triclinic LaNbO₃(TeO₃) (P1̄, No. 2); HSE; cell volume per atom 14.5 Å³ per atom [experiment: volume 14.45 Å³/atom (diffraction)]
ScNi (Pm-3m); r²SCAN; cell volume per atom 15.6 Å³ per atom [experiment: volume 15.94 Å³/atom (diffraction)]
trigonal CaY₂S₃ (P3̄m1, No. 164); r²SCAN; cell volume per atom 21.7 Å³ per atom
hexagonal SnNbSe₂ (P6̄m2, No. 187); r²SCAN+rVV10; cell volume per atom 23.4 Å³ per atom
orthorhombic Ca₇Bi₃O₂ (Cmmm, No. 65); r²SCAN+rVV10; cell volume per atom 24.5 Å³ per atom
tetragonal YGa₆ (P4/nbm, No. 125); r²SCAN; cell volume per atom 18.9 Å³ per atom [experiment: volume 19.07 Å³/atom (diffraction)]
tetragonal Ag₂InGaS₄ (I4̄, No. 82); r²SCANh; cell volume per atom 23.0 Å³ per atom
tetragonal Mg₃₀CdCoO₃₂ (P4/mmm, No. 123); r²SCAN+U; cell volume per atom 9.4 Å³ per atom
orthorhombic ScTi₂N (Cmmm, No. 65); r²SCAN; cell volume per atom 15.1 Å³ per atom
Heusler Co₂FeGa; r²SCAN; cell volume per atom 11.4 Å³ per atom [experiment: volume 11.80 Å³/atom (diffraction)]
monoclinic Cs₄HfO₄ (P2₁/c, No. 14); r²SCAN; cell volume per atom 26.5 Å³ per atom
BaCuGa (P63/mmc); rev-vdW-DF2; cell volume per atom 26.4 Å³ per atom
orthorhombic Pd₈CuGe₂ (Immm, No. 71); r²SCAN; cell volume per atom 14.8 Å³ per atom
monoclinic Cu₂CdGeSeS₃ (Cm, No. 8); r²SCAN; cell volume per atom 20.6 Å³ per atom
monoclinic Ca₃Ni₂Ge₃O₁₂ (C2/c, No. 15); r²SCAN+U; cell volume per atom 11.4 Å³ per atom
orthorhombic W₂AlB₂ (Cmmm, No. 65); r²SCAN; cell volume per atom 11.1 Å³ per atom